At the DFT-PBEsol level, Co3IrSi8 in C2/m shows a near-Fermi-level density of states (DOS, window half-width ≈ 0.4 eV) of 0.347 states/eV per atom.
According to HSEsol, wurtzite GeC in P63mc, hexagonal (initial structure: wurtzite) has a theoretical bandgap energy of 3.18 eV.
According to LAK, gamma-Si3N4 in Fd-3m, cubic (remark: doubtful: it includes the strain energy of another functional's geometry) has a relative energy E_rel (reference: I-43d structure) of 124.0 meV atom⁻¹.
According to DFT (LDA), trigonal YGaN2 in P3m1, trigonal (remark: doubtful) has a hole conductivity effective mass (directional harmonic mean) of 1.654 m_0.
At the DFT-PBE level, BiIn2GaO6 in R3 shows a theoretical bandgap energy of 2.01 eV.
At the PET-OMat-S (machine-learned potential) level, GaSc4N5 in R-3m shows a shear modulus (VRH average) of 107.8 GPa, a VRH Young's modulus of 273.6 GPa, a stiffness matrix element C11 of 388.2 GPa, a stiffness matrix element C12 of 121.2 GPa, a stiffness matrix element C13 of 89.66 GPa and a stiffness matrix element C33 of 400.6 GPa.
According to DFT-PBEsol, tetragonal TiCoNiAl in P4mm, tetragonal has a near-Fermi-level density of states (DOS, window half-width ≈ 0.2 eV) of 0.937 states/eV per atom and a mean magnitude of the group velocity on the Fermi surface of 2.645 10⁵ m/s.
According to PBE0, ScTaO4 in P-4m2 has a theoretical smallest direct gap of 5.116 eV.
According to DFT-PBE, PbSrTi2O6 in P4/mmm (+3% shear strain between [110] and [001]) has a ⟨dNN⟩ of 2.117 angstrom, a minimum first-shell distance around Pb of 2.785 angstrom and a longest Pb bond length in the first coordination shell of 2.870 angstrom.
In experiments on unstrained Sb (amorphous), the band gap is 0.1 eV. At the DFT-PBE level, rhombohedral Sb in R-3m, rhombohedral (-0.75% uniaxial deformation along [1-100]) shows a theoretical bandgap energy of 0.00 eV.
At the vdW-DF-cx level, monoclinic TiIr3Si3Ge in Pm, monoclinic shows a near-Fermi-level density of states (DOS, window half-width ≈ 0.2 eV) of 0.477 states/eV per atom.
According to DFT-PBEsol, tetragonal SnGeTe2 in P4/mmm, tetragonal has a bulk modulus K of 51 GPa.
At the PET-OMat-S (machine-learned potential) level, tetragonal RbTi2PCl6 in P4/mmm, tetragonal shows a ΔEf of -1.20 eV per atom.
According to DFT-PBEsol, orthorhombic In3GaPSb2As in Pmm2, orthorhombic (-1% uniaxial deformation along [001]) has a lowest zone-center optical phonon frequency (negative if imaginary) of 38.62 cm-1.
As measured, WMoS2Se2 (alloy, P63/mmc) has an optical gap of 1.74 eV (nanostructure, UV-Vis absorbance). At the GFN1-xTB (tight binding) level, trigonal WMoS2Se2 in P3m1, trigonal ((0001) biaxial strain, ε = +2.4%) shows a theoretical bandgap energy of 0.60 eV.
According to DFT-PBEsol, WMo5N6 in C2/m (+2% uniaxial strain along [010]) has a length of lattice vector a of 14.63 angstrom, a unit cell dimension b of 2.883 angstrom, a unit cell dimension c of 5.636 angstrom, a crystallographic density Dx of 10.45 g cm⁻³, a ⟨dNN⟩ of 2.155 angstrom and a minimum first-shell distance around W of 2.149 angstrom.
At the DFT-r2SCAN level, tetragonal KYTi2O6 in P4/mmm, tetragonal shows a volume of 11.6 Å³ per atom.
According to PBE+D3(BJ), hexagonal TaWS2Se2 in P-6m2, hexagonal has a volume of 19.3 Å³ per atom.
According to SCAN, NiAs-type AuSn has a near-Fermi-level density of states (DOS, window half-width ≈ 0.2 eV) of 0.303 states/eV per atom and a mean magnitude of the group velocity on the Fermi surface of 11.93 10⁵ m/s.
At the DFT-PBE level, zinc-blende FeN in F-43m (+2.4% biaxial strain in the (001) plane) shows a lowest zone-center optical phonon frequency (negative if imaginary) of 607.3 cm-1.
According to DFT-PBEsol, orthorhombic VCoSi in Pnma, orthorhombic ((001) biaxial strain, ε = -1.5%) (remark: doubtful: the average over energy may be far from the value at the Fermi level itself, and can even change the other way) has a near-Fermi-level density of states (DOS, window half-width ≈ 0.4 eV) of 0.732 states/eV per atom.
According to DFT-PBEsol, cubic Ge3N4 in I-43d, cubic has an electron effective mass of 0.21 m_0.
According to GFN1-xTB (tight binding), GeSi3C3Sn in P3m1 (at 4.5 GPa) has a near-Fermi-level density of states (DOS, window half-width ≈ 0.2 eV) of 0.407 states/eV per atom.
At the DFT-PBE level, rhombohedral TiVC2 in R-3m, rhombohedral shows a volume of 9.6 Å³ per atom.
At the DFT-PBE level, filled skutterudite NaFe4Sb12 ((001) biaxial strain, ε = +1.5%) shows a magnetic moment of 0.18 Bohr magnetons per atom.
According to DFT-PBEsol, trigonal CSi3 in P3m1, trigonal (+1% uniaxial deformation along [0001]) has a volume of 14.4 Å³ per atom.
Experiment gives TiRu (Pm-3m) a volume of 14.47 Å³/atom (diffraction). According to revTPSS, B2 TiRu has a volume of 14.3 Å³ per atom.
Experiment gives SiO2 (P41212) a density of 2.26 g/cm³ (cristobalite, X-ray density, phase in fly ash sintered at 1200 C, X-ray diffraction) and a = 4.973, c = 6.924 Å (α-cristobalite). According to DFT-PBEsol, low cristobalite (SiO2) has a crystallographic density Dx of 2.224 g cm⁻³, a ⟨dNN⟩ of 1.620 angstrom, a length of lattice vector a of 5.049 angstrom, a unit cell dimension c of 7.041 angstrom and a minimum Si–neighbor distance d_min of 1.620 angstrom.
According to r²SCAN+rVV10, monoclinic PdNi3Si4 in Pm, monoclinic has a near-Fermi-level density of states (DOS, window half-width ≈ 0.2 eV) of 0.248 states/eV per atom.
As measured, HfO2 (P21/c) has a volume of 11.53 Å³/atom (diffraction). According to DFT-PBEsol, HfO2 in Pca21 has a volume of 10.9 Å³ per atom.
When Si0.75Ge0.25 (diamond-type random alloy, Fd-3m) is measured, the highest zone-centre phonon is 502 cm⁻¹ (film, 300 K, Raman scattering). According to PET-OMat-S (machine-learned potential), rhombohedral GeSi3 in R3m, rhombohedral ((0001) biaxial strain, ε = +2%) (remark: without LO-TO splitting) has a top zone-centre optical mode of 468 cm-1.
According to PBEsol+D3, orthorhombic Mg5ZnS6 in Cmmm, orthorhombic has a ΔEf of -1.55 eV per atom.